First-principles data

GGA-PBE run on orthorhombic lanthanum iron boride (LaFe₃B) (Imma, #74) finished: cell length a = 4.903 angstrom, b = 7.660 angstrom, lattice constant c = 8.044 angstrom
GGA-PBE run on tetragonal lead hafnium zirconium oxide (Pb₂HfZrO₆) (P4/mmm, #123), at 5 gigapascals finished: cell length a = 4.129 angstrom, lattice constant c = 8.261 angstrom, ρ_calc = 9.197 g/cm³, average distance from each atom to its closest neighbor = 2.231 angstrom, Zr-site bond length averaged over the 6 nearest neighbours = 2.069 angstrom
PBE+D3(BJ) run on HfSSe (P-6m2), at 1 GPa finished: cell length a = 3.557 angstrom, ρ_calc = 7.233 g/cm³, average distance from each atom to its closest neighbor = 2.617 angstrom, Hf-site bond length averaged over the 6 nearest neighbours = 2.617 angstrom
r2SCAN+D3(BJ) run on trigonal gallium aluminum selenide (Ga₅Al₃Se₈) (P3m1, #156) finished: cell length a = 3.750 angstrom, lattice constant c = 32.38 angstrom, ρ_calc = 4.470 g/cm³, average distance from each atom to its closest neighbor = 2.448 angstrom, shortest bond length from Al to its first coordination sphere = 2.439 angstrom, longest Al bond length in the first coordination shell = 2.483 angstrom
r²SCAN run on trigonal cadmium zinc sulfide (Cd₃Zn₅S₈) (P3m1, #156), uniaxially strained by +2% along [1-100] finished: cell length a = 3.970 angstrom, lattice constant c = 25.96 angstrom, ρ_calc = 4.377 g/cm³, average distance from each atom to its closest neighbor = 2.388 angstrom, shortest bond length from Zn to its first coordination sphere = 2.325 angstrom, longest Zn bond length in the first coordination shell = 2.403 angstrom
r²SCAN run on orthorhombic disodium disilicate (Na₂Si₂O₅) (Ccc2, #37), biaxially strained by +1% in the (001) plane finished: cell length a = 6.463 angstrom, b = 15.72 angstrom, lattice constant c = 4.911 angstrom, ρ_calc = 2.425 g/cm³, average distance from each atom to its closest neighbor = 1.769 angstrom, shortest bond length from O to its first coordination sphere = 1.591 angstrom [measured: unstrained Na2Si2O5 (phase not stated): density = 2.496 g/cm³]
GGA-PBEsol run on monoclinic cadmium mercury zinc sulfide (CdHg₄ZnS₆) (Cm, #8) finished: cell length a = 7.071 angstrom, b = 12.25 angstrom, lattice constant c = 7.076 angstrom, ρ_calc = 6.738 g/cm³, average distance from each atom to its closest neighbor = 2.444 angstrom, conventional-cell β = 109.4 degrees
PBE+D3(BJ) run on monoclinic Mo₃WS₃Se₅ (Pm, #6) finished: cell length a = 5.591 angstrom, b = 3.231 angstrom, lattice constant c = 12.55 angstrom, ρ_calc = 7.051 g/cm³, average distance from each atom to its closest neighbor = 2.453 angstrom, conventional-cell β = 90.45 degrees
r²SCAN run on Ba3WS6 (Fm-3m), at 1.5 GPa finished: cell length a = 10.42 angstrom, ρ_calc = 4.628 g/cm³, average distance from each atom to its closest neighbor = 2.671 angstrom, shortest bond length from Ba to its first coordination sphere = 2.857 angstrom, longest Ba bond length in the first coordination shell = 3.692 angstrom, volumetric change = -2.637 %
GGA-PBEsol run on orthorhombic SnSiGe₂O₈ (Imm2, #44) finished: cell length a = 6.253 angstrom, b = 6.371 angstrom, lattice constant c = 5.852 angstrom, ρ_calc = 5.984 g/cm³, average distance from each atom to its closest neighbor = 1.849 angstrom
DFT-LDA run on orthorhombic hafnium zirconium oxide (HfZr₂O₆) (Immm, #71) finished: cell length a = 3.548 angstrom, b = 5.018 angstrom, lattice constant c = 10.64 angstrom, ρ_calc = 8.009 g/cm³, average distance from each atom to its closest neighbor = 2.165 angstrom, shortest bond length from Hf to its first coordination sphere = 2.160 angstrom
GGA-PBE run on tetragonal strontium tin lead oxide (Sr₂SnPbO₆) (P4/mmm, #123) finished: cell length a = 4.195 angstrom, lattice constant c = 8.404 angstrom, ρ_calc = 6.705 g/cm³, average distance from each atom to its closest neighbor = 2.241 angstrom, shortest bond length from Sr to its first coordination sphere = 2.917 angstrom, longest Sr bond length in the first coordination shell = 3.022 angstrom
GGA-PBE run on WTi3Si4 (Pmm2), +1% biaxial strain in the (001) plane finished: cell length a = 3.041 angstrom, b = 8.237 angstrom, lattice constant c = 4.816 angstrom, ρ_calc = 6.054 g/cm³, average distance from each atom to its closest neighbor = 2.643 angstrom, shortest bond length from Ti to its first coordination sphere = 2.633 angstrom
DFT-LDA run on orthorhombic BiBaO₂Cl (Cmcm, #63), biaxially strained by -2% in the (001) plane finished: cell length a = 5.667 angstrom, b = 12.30 angstrom, lattice constant c = 5.681 angstrom, ρ_calc = 6.940 g/cm³, average distance from each atom to its closest neighbor = 2.462 angstrom, shortest bond length from O to its first coordination sphere = 2.174 angstrom [measured: BiBaO2Cl (Cmcm): a = 5.88, b = 12.945, c = 5.677 Å (single crystal, single-crystal X-ray diffraction, on the paper's own axes)]
GGA-PBEsol run on In7GaAs6Sb2 (Pm), +1.6% biaxial strain in the (100) plane finished: cell length a = 10.57 angstrom, b = 4.415 angstrom, lattice constant c = 10.83 angstrom, ρ_calc = 5.495 g/cm³, average distance from each atom to its closest neighbor = 2.633 angstrom, shortest bond length from As to its first coordination sphere = 2.472 angstrom
GGA-PBEsol run on ferroelectric orthorhombic hafnium(IV) oxide, uniaxially strained by +1.6% along [010] finished: cell length a = 5.179 angstrom, b = 5.078 angstrom, lattice constant c = 5.002 angstrom, ρ_calc = 10.63 g/cm³, average distance from each atom to its closest neighbor = 2.064 angstrom, shortest bond length from Hf to its first coordination sphere = 2.038 angstrom [measured: unstrained HfO2 (tetragonal, P42/nmc): density = 10 g/cm³ (high-temperature form)]